First-principles data

Experiment gives BN (hexagonal (layered), P63/mmc) a smallest direct gap of 6.42 eV (film, 300 K, photocurrent excitation spectroscopy). With RPBE, we obtain for the (110) surface of BN [F-43m] (11.5 Å film) a computed minimum direct band gap of 3.003 eV. As measured, YVO4 (I41/amd) has a band gap of 3.8 eV (zircon, single crystal, optical absorption and reflectance). Calculations on YVO4 [I41/amd] with HSE yield a computed minimum direct band gap of 4.503 eV.